Computed values

We ran MACE-MPA-0+D3(BJ) (machine-learned potential) on chalcopyrite CuGaTe₂ (space group I4̄2d) (+1.5% uniaxial strain along [110]) and found that its atomic volume is 27.3 Å³ per atom.
We ran PET-OMat-S (machine-learned potential) on cubic TaNi₂In (space group Fm3̄m) and found that its formation energy from the elements is -0.18 eV/atom.
We ran LDA on rock-salt ZrC (space group Fm3̄m) and found that its atomic volume is 12.6 Å³ per atom. In experiments on it, the volume is 12.98 Å³/atom (298 K, diffraction).
When rhombohedral Ca₂AsPS₆ (space group R3) (-0.5% biaxial strain in the (0001) plane) is calculated with MACE-MPA-0+D3(BJ) (machine-learned potential), the atomic volume is 22.8 Å³ per atom.
When orthorhombic ZrPtSi (space group Pnma) is calculated with PET-OMAD-S (machine-learned potential) (remark: without LO-TO splitting), the highest-frequency Γ mode without LO–TO splitting is 371 cm-1.
We ran PET-MAD-S 1.6 (machine-learned potential) on tetragonal Fr₂NaBiH₂F₄ (space group I4/mmm) and found that its formation energy from the elements is -1.87 eV/atom.
We ran r2SCAN on monoclinic MgZn₃Se₂Te₂ (space group Cm) and found that its effective mass of electrons is 0.18 m₀.
We ran LAK on monoclinic K₂CdBr₂Cl₂ (space group C2/m) (remark: doubtful: it includes the strain energy of another functional's geometry) and found that its formation energy from the elements is -1.86 eV/atom.
When Cu2Ga2Te3Se (space group C2) is calculated with PBEsol, the compression modulus is 59 GPa.
When Zr2Ni2Sn (space group Cmmm) is calculated with PBEsol+DMFT, the largest screened d-shell local moment in the paramagnetic phase is 0.032 μB, the maximum short-time (τ = 0) d-shell moment is 1.038 μB and the quasi-particle mass in units of the bare band mass is 1.093.
When SrMg3La2 (space group P4/mmm) is calculated with MACE-MPA-0 (machine-learned potential), the formation energy from the elements is -0.09 eV/atom.
When tetragonal Sc₄ZrTiIn₆ (space group I4/mmm) is calculated with PET-OMat-S (machine-learned potential), the formation energy from the elements is -0.37 eV/atom.
When rhombohedral Zr₄N₃ (space group R3̄m) (on the lattice of Ti4N3) is calculated with PBEsol, the density of states within about 0.2 eV of the Fermi energy is 0.433 states/eV per atom.
We ran PBEsol on tetragonal SrPdSi₃ (space group I4mm) and found that its C33 is 156.8 GPa, its C44 is 59.73 GPa, its Hill-averaged Poisson ratio is 0.292, its polycrystalline longitudinal elastic wave velocity v_l is 5.608 km s⁻¹, its speed of sound (shear waves, polycrystal) is 3.042 km s⁻¹ and its elastic Debye temperature θ_D is 384.2 K. Experiment gives it a Debye temperature of 359 K (polycrystal, calorimetric, low-temperature heat capacity).
We ran PET-MAD-S 1.6 (machine-learned potential) on CaAuAs (space group P-6m2) (+3% uniaxial strain along [1-100]) and found that its atomic volume is 23.0 Å³ per atom.
When monoclinic GaSc₂BP₄ (space group Pm) is calculated with HSE06, the calculated bandgap energy is 0.00 eV.